Simulation summary

- Ta2O3F4 [P4/m]: HSE06 calculated E_g^dir 5.33 eV, calculated E_g (with SOC) 4.87 eV, D_calc 5.30 g/cm³
- CuH2Na [I-42d]: HSE06 calculated E_g^dir 3.90 eV
- CsTlC4O4 [Cm]: r2SCAN calculated E_g^dir 2.94 eV
- F6GeSn [R-3]: HSE06 calculated E_g^dir 5.61 eV
- Ag3Br4Na [Pm-3m]: HSE06 calculated E_g^dir 3.88 eV
- Li2Tl2SiS4 [C222]: HSE06 calculated E_g^dir 2.92 eV
- CuI5Mg2 [Cmcm]: HSE06 calculated E_g^dir 3.62 eV
- Ac7Cs4Na3O14 [P3m1]: r2SCAN calculated E_g^dir 1.47 eV
- Li2O4SrTi [I-42m]: r2SCAN calculated E_g^dir 5.25 eV
- Be2Cl6Mg [C2/m]: HSE06 calculated E_g^dir 7.26 eV
- RbMn2PSe [I4mm]: HSE06 calculated E_g^dir 1.99 eV
- GeK2O6Te [P-31c]: HSE06+D3 calculated E_g^dir 5.19 eV, D_calc 4.53 g/cm³, energy above the convex hull of competing phases -19 meV atom⁻¹
- CsSe3YZn [Cmcm]: HSE06 calculated E_g^dir 3.12 eV; vs measured: band gap 2.41 eV ((010) face, optical)
- TlInCl2 [Pmma]: HSE06 calculated E_g^dir 1.70 eV
- BOF [Pmn21]: r2SCAN calculated E_g^dir 9.89 eV
- Cu2ILuSe2 [R3m]: HSE06 calculated E_g^dir 1.99 eV, D_calc 6.65 g/cm³, energy above the convex hull of competing phases 17 meV atom⁻¹